{"formula": "SnAg2Se3", "sg": "Cmc21", "case": "-4.5% (001) biaxial strain", "xc": "PBE0", "computed minimum direct band gap [eV]": 1.241}
{"formula": "C18H12N4", "sg": "P-1", "xc": "v2-sregTM", "computed minimum direct band gap [eV]": 1.594}
{"formula": "CdHg2S2Se", "sg": "R3m", "case": "-0.75% biaxial strain in the (0001) plane", "xc": "HSE12s", "computed minimum direct band gap [eV]": 0.731}
{"formula": "TaKN2", "sg": "Fd-3m", "xc": "TPSS", "computed minimum direct band gap [eV]": 1.680, "expt.": "TaKN2 (Pbca): band gap 2.5 eV (powder, diffuse reflectance)"}
{"formula": "C2H9N4O4As", "sg": "Cc", "xc": "HSE06+D3", "computed minimum direct band gap [eV]": 6.524}
{"formula": "Cl", "sg": "Pbca", "case": "under 6 GPa", "xc": "HSE12s", "computed minimum direct band gap [eV]": 3.619, "harmonic average of the effective mass of holes over crystal directions [m_0]": 1.728}
{"formula": "AlInScN3", "sg": "P3m1", "case": "uniaxial [0001] strain of +1.2%", "xc": "LAK", "computed minimum direct band gap [eV]": 1.549}
{"formula": "SiGe5O12", "sg": "Cm", "xc": "HSE03", "computed minimum direct band gap [eV]": 5.299}
{"formula": "Ga8TeSe4S3", "sg": "P3m1", "case": "under 1 GPa", "xc": "HSE06+D3", "computed minimum direct band gap [eV]": 1.135}
{"formula": "GaKBr6", "sg": "P1", "xc": "PBEsol", "computed minimum direct band gap [eV]": 2.272}
{"formula": "BeP2", "sg": "P21/c", "case": "under 10 GPa", "xc": "mBJ", "computed minimum direct band gap [eV]": 1.624}
{"formula": "Bi2Au3La3AsH3", "sg": "R3", "xc": "HSEsol", "computed minimum direct band gap [eV]": 0.949, "harmonic average of the effective mass of holes over crystal directions [m_0]": 0.200}